Computed values

formula; symmetry; system; functional; remark; result; experimental value
Pb2SiGe2; Cm; -2% uniaxial strain along [100]; DFT-r2SCAN; -; "longest Ge bond length in the first coordination shell 2.755 angstrom; average transverse strain 0.509 %"; -
copper manganese oxide (CuMnO2); P-1; -1% uniaxial strain along [100]; DFT-PBEsol; -; volume per atom 11.1 Å³/atom; unstrained CuMnO2 (C2/m): volume 11.38 Å³/atom (diffraction)
VTaGe; I4/mmm; -; DFT (LDA); doubtful: it includes the strain energy of another functional's geometry; ΔHf -0.14 eV/atom; -
intermetallic WAu5; P-62m; +1.2% biaxial strain in the (0001) plane; DFT-PBEsol; -; "electronic DOS in a window of about ±0.2 eV centered on the Fermi energy 0.562 states/eV per atom; E_strain 4.356 meV/atom; average in-plane normal stress (+ tensile, − compressive) 3.543 GPa"; -
tungsten silicide (WSi); P213; +4.5% uniaxial strain along [111]; HSE12; -; electronic DOS in a window of about ±0.2 eV centered on the Fermi energy 0.347 states/eV per atom; -
Ag5Al4; P-1; -1.5% uniaxial strain along [001]; DFT-r2SCAN; -; "a-axis length 5.035 angstrom; length of lattice vector b 5.032 angstrom; unit cell dimension c 6.848 angstrom; mass density 7.322 g cm⁻³; avg. NN distance rNN 2.713 angstrom; shortest center-to-vertex distance in the Ag coordination polyhedron 2.704 angstrom"; -
LiFeBr2I2; C2; -; MACE-MPA-0 (machine-learned potential); doubtful: it relaxed to a cell whose proportions differ from the given one's by over 8%; bulk modulus K 7 GPa; -
CrTi2HfN4; Cmmm; -; DFT-PBEsol; -; ΔHf -1.58 eV/atom; -
HgMg4Se2Te3; R3m; +0.8% uniaxial strain along [11-20]; MACE-MPA-0+D3(BJ) (machine-learned potential); -; volume per atom 30.8 Å³/atom; -
intermetallic Co2AgCu; I-4m2; -; DFT-HSE06; doubtful: the cells may be in different spin or electronic states, so their differences needn't come from the stated change; "electronic DOS in a window of about ±0.4 eV centered on the Fermi energy 0.262 states/eV per atom; electron spin polarization in an energy window around EF -11.00 %; highest spin moment of any atom 2.181 μB"; -
C12H6Se6; C2/c; -; PBEsol+D3(BJ); -; calculated bandgap 0.88 eV; -
intermetallic Ca3Ag2Sn; P4/mmm; -; DFT-HSE06; doubtful; "shear modulus (VRH average) 20.75 GPa; second-order elastic constant C11 58.77 GPa; second-order elastic constant C12 22.05 GPa; second-order elastic constant C33 56.02 GPa; ν (Hill average) 0.265; polycrystalline longitudinal sound velocity 3.721 km/s"; -
Al8PAs5Sb2; R3m; +1% biaxial strain in the (11-20) plane; DFT-PBEsol; doubtful: the gap is so narrow that the bands may be inverted; hole eff. mass (directional harmonic avg.) 0.259 m_e; -
intermetallic PtSn4; P3121; -; DFT-PBEsol; -; "second-order elastic constant C33 115.9 GPa; second-order elastic constant C44 32.49 GPa; ν (Hill average) 0.337; polycrystalline longitudinal sound velocity 3.467 km/s; transverse acoustic velocity vT in polycrystalline form 1.719 km/s; Debye temperature (elastic) 199.9 K"; PtSn4 (orthorhombic PtSn4-type, Ccce): Debye temperature 210 K (single crystal, calorimetric, specific heat)
intermetallic Ti2NbMn3; P4/mmm; -; DFT-r2SCAN; -; "reflectivity R(λ = 589 nm) 57.00 %; n at 193 nm 0.738; imaginary part of the refractive index at 193 nm 2.667"; -
W2Co3Ni3; R32; -; MACE-MPA-0 (machine-learned potential); -; ΔHf -0.01 eV/atom; -
titanium cobalt germanide (TiCo2Ge); P42/mmc; -; r2SCAN+rVV10; doubtful: it includes the strain energy of another functional's geometry; E − E(Fm-3m ordering) 217.7 meV/atom; -
SbS; P-3m1; -; optB88-vdW; -; calculated bandgap 0.00 eV; -
ilmenite-type MgGeO3; R-3; -1% uniaxial strain along [1-100]; DFT-PBEsol; -; average electron effective mass 0.33 m_e; -
ZrP2O6H2; P-3m1; +1.6% biaxial strain in the (0001) plane, other dimensions held; rev-vdW-DF2; -; calculated Eg (direct) 4.044 eV; -
Bi2GeO5; Cmc21; -; DFT-r2SCAN; -; volume per atom 14.7 Å³/atom; volume 14.46 Å³/atom (diffraction)
intermetallic HfZr2Ag; P4/mmm; -1% biaxial strain in the (110) plane; DFT-r2SCAN; -; perpendicular strain ε⊥ along the (110) normal 1.145 %; -
Mg3Hg2Se5; I-4m2; +1.5% biaxial strain in the (001) plane; DFT-r2SCAN; -; calculated bandgap 0.99 eV; -
C4H12Si; Pnma; -; DFT (LDA); -; hole eff. mass (directional harmonic avg.) 2.018 m_e; -